Calculated properties

orthorhombic magnesium germanium nitride in Pna21 by PET-OMAD-S (machine-learned potential) => volume 11.8 Å³/atom
KNa3Se2 in P-4m2 by PBE => volume 29.8 Å³/atom
C (carbon) in Fd-3m by PET-OMAD-S (machine-learned potential) => volume 5.6 Å³/atom; vs experimental value: volume 5.67 Å³/atom (303 K, diffraction)
Cu2 Mg1 O4 Ti1 in C2/m by PBE => volume 11.7 Å³/atom
SiC (carborundum) in P3m1 by Tersoff (force field) => volume 10.5 Å³/atom; vs experimental value: SiC (R3m): volume 10.35 Å³/atom (diffraction)
ZrTiNb2B8 in Cmmm by PET-OMat-S (machine-learned potential) => volume 9.4 Å³/atom
YTh in P4/mmm by PBEsol => volume 30.6 Å³/atom
Cu2ZnSiSe4 (copper zinc silicon selenide) in I-4 by PET-OMAD-S (machine-learned potential) => volume 20.7 Å³/atom
Cd1 Cu1 S2 in P3m1 by PBEsol => volume 20.4 Å³/atom
Br2 Cs1 I2 K2 Rb1 in I-4m2 by PBE => volume 47.9 Å³/atom
B4 Nb1 V1 in Immm by PBEsol => volume 8.5 Å³/atom
monoclinic gallium sesquioxide by LDA => volume 10.3 Å³/atom; vs experimental value: volume 10.44 Å³/atom (273 K, diffraction)
Hf2 N3 Ti1 in I4/mmm by PET-MAD-S 1.6 (machine-learned potential) => volume 11.1 Å³/atom
InP3O9 (indium metaphosphate) in Cc by PBE => volume 13.9 Å³/atom; vs experimental value: volume 13.12 Å³/atom (diffraction)
Al3 Cd1 Ga1 O8 Zn1 in R3m by PBEsol+U => volume 10.2 Å³/atom
MnP-type NiSi in Pnma by SevenNet-l3i5 (machine-learned potential) => volume 12.2 Å³/atom; vs experimental value: volume 12.09 Å³/atom (diffraction)
MgGeAs2 in I-42d by LDA => volume 24.4 Å³/atom
luzonite-type InGa3N4 by GFN1-xTB (tight binding) => volume 13.8 Å³/atom
As5 Ga1 In4 in R3m by PBEsol => volume 27.1 Å³/atom
wurtzite SnC in P63mc by MACE-MPA-0 (machine-learned potential) => volume 16.3 Å³/atom
Pb4FeRuTa2O12 in I4/mmm by PET-OMat-S (machine-learned potential) => volume 13.2 Å³/atom
Sb4Se3Te3 in C2/m by r²SCAN+D3(BJ) => volume 29.9 Å³/atom
LuTaO4 in I41/amd by PBE => volume 14.3 Å³/atom; vs experimental value: LuTaO4 (P2/c): volume 11.92 Å³/atom (diffraction)
Re2 S4 Se1 Te3 W2 in Pm by PBE+D3(BJ) => volume 20.0 Å³/atom